Calculated properties

DFT-PBE gives GeSe [P63mc] (at 2 GPa) a m<sub>e</sub>* of 1.24 m₀.

MACE-MPA-0 (machine-learned potential) gives cubic Pd [Im-3m] an average volume per atom of 15.8 A^3/atom. As measured, Pd (Fm-3m) has a volume of 14.71 Å³/atom (diffraction).

WC predicts that zinc-blende InN (-3% equibiaxial strain in (001)) has a calculated E<sub>g</sub> of 0.00 eV. When unstrained InN (zincblende, F-43m) is measured, the band gap is 0.61 eV (direct).

DFT (r2SCAN) gives monoclinic ordered NbAs<sub>0.5</sub>P<sub>0.5</sub> [Cm] (uniaxially strained by -1.5% along [100]) a cell parameter a of 11.91 Å, a unit-cell edge length b of 3.399 Å, a c-axis lattice parameter of 10.25 Å, a crystallographic density D<sub>x</sub> of 7.289 g/cm3, an average nearest-neighbor distance of 2.552 Å and a minimum first-shell distance around Nb of 2.510 Å.

PET-MAD-S 1.6 (machine-learned potential) gives trigonal ordered Mg<sub>0.5</sub>Zn<sub>0.5</sub>O [P3m1] (+1.6% equibiaxial strain in (0001)) an average volume per atom of 11.9 A^3/atom.

DFT-PBE predicts that orthorhombic NbScO<sub>4</sub> [Cmmm] (+1.5% strain along [100], no Poisson relaxation) has a wavenumber of the lowest-lying optical phonon at the Brillouin zone centre (negative if imaginary) of -142.9 cm^-1.

DFT-PBEsol predicts that cubic Ti<sub>4</sub>FeMnO<sub>8</sub> [F-43m] has an average volume per atom of 10.7 A^3/atom.

DFT (LDA) gives GaAl2AsSb2 [P3m1] (-1.5% biaxial strain in the (0001) plane) a wavenumber of the lowest-lying optical phonon at the Brillouin zone centre (negative if imaginary) of 45.02 cm^-1.

DFT (LDA) predicts that B3 LiCl has a ΔH<sub>f</sub> of -2.00 eV atom⁻¹. In experiments on LiCl (phase not stated), the formation enthalpy is -97.6 kcal/mol (from solid metal and gaseous halogen).

PET-OMat-S (machine-learned potential) gives orthorhombic Cu<sub>2</sub>AgAuCe<sub>4</sub> [Pmmm] (remark: without LO-TO splitting) a maximum zone-center phonon frequency (no LO-TO splitting) of 171 cm^-1.

DFT (r2SCAN) predicts that orthorhombic Zr<sub>2</sub>PbBaO<sub>6</sub> [Pmm2] (remark: doubtful: it includes the strain energy of another functional's geometry) has a ΔH<sub>f</sub> of -3.15 eV atom⁻¹.

WC gives tetragonal NbTiO<sub>4</sub> [I-4m2] (uniaxially strained by +1.6% along [110]) an average volume per atom of 12.2 A^3/atom.

MACE-MPA-0+D3(BJ) (machine-learned potential) gives HfCl4 [P2/c] an average volume per atom of 27.8 A^3/atom. Experimentally, it has a volume of 27.35 Å³/atom (diffraction).

DFT-PBEsol gives diamond-cubic Ge an average volume per atom of 22.9 A^3/atom. Experimentally, it has a volume of 22.64 Å³/atom (298 K, diffraction).

SCAN gives Al6MoO12 [R-3] (+1.12% shear strain between [11-20] and [1-100]) a calculated smallest direct gap of 2.819 eV.

GW (G0W0 from PBE) predicts that orthorhombic SiO<sub>2</sub> [C222<sub>1</sub>] (uniaxially strained by +2% along [001]) has a calculated smallest direct gap of 8.777 eV. Measurements on unstrained SiO2 (P42/mnm) find an optical gap of 8.75 eV (single crystal, 290 K, optical absorption threshold).

MACE-MPA-0 (machine-learned potential) gives monoclinic CoGe [C2/m] a ΔH<sub>f</sub> of -0.22 eV atom⁻¹.

DFT (LDA) gives WHfO4 [Pnc2] a calculated E<sub>g</sub> of 0.00 eV.

MACE-MPA-0 (machine-learned potential) gives A-type Y2O3 [P-3m1] a wavenumber of the lowest-lying optical phonon at the Brillouin zone centre (negative if imaginary) of 131.9 cm^-1.

PBE+D3(BJ) gives trigonal Sn<sub>4</sub>ZrS<sub>10</sub> [P-3m1] (-0.8% equibiaxial strain in (0001)) an ε<sub>⊥</sub> (normal to the (0001) plane) of 0.592 %.

CHGNet 0.3.0+D3(BJ) (machine-learned potential) gives trigonal ordered W<sub>0.5</sub>Mo<sub>0.5</sub>S<sub>2</sub> [P-3m1] (-3% equibiaxial strain in (0001)) an average volume per atom of 17.0 A^3/atom.

DFT-PBE predicts that monoclinic Mn<sub>2</sub>AgLiO<sub>4</sub> [P2/m] (spin-unpolarized) has a crystallographic density D<sub>x</sub> of 5.497 g/cm3 and an average nearest-neighbor distance of 1.937 Å.

DFT (LDA) gives rhombohedral ScInSeTe<sub>2</sub> [R3m] a ΔH<sub>f</sub> of -0.84 eV atom⁻¹.

DFT (r2SCAN) predicts that hexagonal CuNi [P-6m2] has an average volume per atom of 10.9 A^3/atom.